| Compound | Symmetry | Case | Method | Remark | Result | measured |
|---|---|---|---|---|---|---|
| CsCl-type AlCo(110) surface | - | 6.0 Å slab | vdW-DF-cx | - | density of states within about 0.2 eV of the Fermi level 0.847 states/eV per atom | - |
| trigonal AlIn$_2$P$_2$Sb | #164 | neutral missing Al atom (v$_{Al}$), 24-atom supercell | DFT-PBEsol | - | density of states within about 0.4 eV of the Fermi level 0.406 states/eV per atom | - |
| PtSeS | P3m1 | - | r2SCAN+D3(BJ) | - | lattice constant a 3.635 Å; lattice constant c 15.59 Å | - |
| trigonal CdMgO$_4$Zn$_2$ | #156 | - | DFT (LDA) | - | energy of formation -1.7 eV/atom | - |
| orthorhombic BrHOPb(100) surface | #62 | 3.6 Å slab | LAK | - | calculated band gap 3.1 eV | - |
| orthorhombic B$_2$FeNi$_3$(110) surface | #42 | 7.2 Å slab | DFT-PBEsol | not the ground state | work function 4.7 eV | - |
| triclinic H$_4$Li$_4$O$_{10}$SSe | #1 | - | MACE-MPA-0 (machine-learned potential) | - | bulk modulus 32 GPa | - |
| NbMoSe4 | Pmma | sheet, 2 layers | PBE+D3(BJ) | - | density of states within about 0.2 eV of the Fermi level 0.670 states/eV per atom | - |
| monoclinic GeO$_4$Sn | #13 | neutral interstitial H atom (H$_{i}$), 24-atom supercell | DFT-r2SCAN | - | largest shift of a host atom 0.164 Å | - |
| trigonal Pb$_2$SSe | #156 | - | MACE-MPA-0 (machine-learned potential) | without LO-TO splitting | top optical phonon 135 cm-1 | - |
| chalcopyrite As$_2$CdGe | - | - | DFT-r2SCAN | - | lattice constant a 5.981 Å; lattice constant c 11.30 Å; density 5.504 g/cm³; mean distance to the nearest neighbour 2.496 Å; shortest distance between two atoms 2.446 Å | a = 5.943, c = 11.216 Å (298 K, X-ray diffraction), density 5.61 g/cm³ (298 K, pycnometry) |
| orthorhombic BrInO | #59 | - | PBE+D3(BJ) | doubtful | hole mass (harmonic mean over directions) 0.748 m_e | - |
| SnGe3SeSTe2 | Pm, #6 | - | DFT-HSE06 | - | calculated band gap 1.0 eV | - |
| Ga2AlN3 | P3m1 | (11-20) surface, 9.5 Å film | DFT-PBEsol | - | electron affinity 3.9 eV | - |
| Rb2SbCl6 | Fm-3m | - | DFT-PBEsol | - | volume 29 Å³/atom | volume 28.96 Å³/atom (293 K, diffraction) |
| trigonal CIn$_2$S | #156 | - | PET-MAD-S 1.6 (machine-learned potential) | - | energy of formation 0.1 eV/atom | - |
| InN(11$\bar{2}$0) surface | - | 7.2 Å slab | DFT-PBE | - | electron affinity 4.8 eV | InN (P63mc): electron affinity 5.8 eV |
| 1T-S$_2$Ta | - | 2D sheet, thickness 1 layer | PBE+D3(BJ) | - | energy of formation -1.1 eV/atom | - |
| cubic O$_8$SiTiZn$_4$ | #216 | - | CHGNet 0.3.0 (machine-learned potential) | - | bulk modulus 178 GPa | - |
| Ga2AlAs2Sb | P3m1 | - | DFT-PBE | - | lattice constant a 4.173 Å; lattice constant c 10.24 Å | - |
| trigonal AlB$_2$GaN$_4$ | #156 | C substitutional on N (C$_{N}$) (next to 1 B), 1 in every 16 substituted | SevenNet-0 (machine-learned potential) | - | substitution energy 3.0 eV | - |
| orthorhombic Ge$_4$Si$_4$TaTi$_2$Zr | #21 | - | WC+SOC | - | density of states within about 0.4 eV of the Fermi level 0.297 states/eV per atom | - |
| alpha-quartz O$_2$Si(0001) surface | #154 | 5.5 Å slab | DFT-PBE | - | electron affinity 4.8 eV | O2Si (amorphous): electron affinity 0.9 eV (300 K, approximate) |
| SSeW | - | Cr substitutional on W (Cr$_{W}$) in a sheet, doped with 14.3% chromium | DFT-PBEsol | doubtful | calculated widest gap near the Fermi level 1.400 eV; calculated gap between filled and empty levels 1.400 eV | - |
| β-CdIn$_2$Se$_4$ | #82 | - | PBEsol+D3(BJ) | - | mean electron mass 0.11 m_e | CdIn2Se4 (α, P-42m): electron mass 0.15 m_e (300 K, thermoelectric power) |
| triclinic As$_5$Ga$_8$In$_2$Sb$_5$ | #1 | Al substitutional on Ga (Al$_{Ga}$) (site 1 of 8), 1 in every 16 substituted | DFT-PBEsol | - | lattice constant a 4.225 Å; lattice constant b 7.343 Å; lattice constant c 17.40 Å; mean distance from the doped site to its 4 nearest neighbours 2.603 Å; change in volume per atom 0.116 % | - |
| hexagonal CaCuP(11$\bar{2}$0) surface | #194 | 6.0 Å slab | optB88-vdW | - | calculated smallest direct gap 0.522 eV | - |
| As$_2$Ge$_3$P$_4$Si$_3$ | - | Sn substitutional on As (Sn$_{As}$) (next to 2 Ge and 1 Si) in a sheet, 1 in every 6 substituted | DFT-PBE | doubtful | work function 5.0 eV | - |
| Ru2Co4PtGe2Si2 | P3m1 | - | MS2 | - | density of states within about 0.4 eV of the Fermi level 0.649 states/eV per atom; spin polarisation near the Fermi level -14.43 %; largest spin moment on one atom 1.803 μB | - |
| Si6C5Ge | P1 | - | DFT-PBE | - | lattice constant a 3.162 Å; lattice constant b 5.654 Å; lattice constant c 8.625 Å | - |
| chalcopyrite AgGaSe$_2$(110) surface | #122 | 8.4 Å slab | DFT-r2SCAN | - | mean distance to the nearest neighbour 2.426 Å; distance between the film's outermost nuclei 7.499 Å; shortest distance between two atoms 2.299 Å | - |
| monoclinic AsAuP$_2$Se$_7$ | #5 | 2D sheet, 2-layer-thick film | PBE+D3(BJ) | doubtful | electron affinity 4.2 eV | - |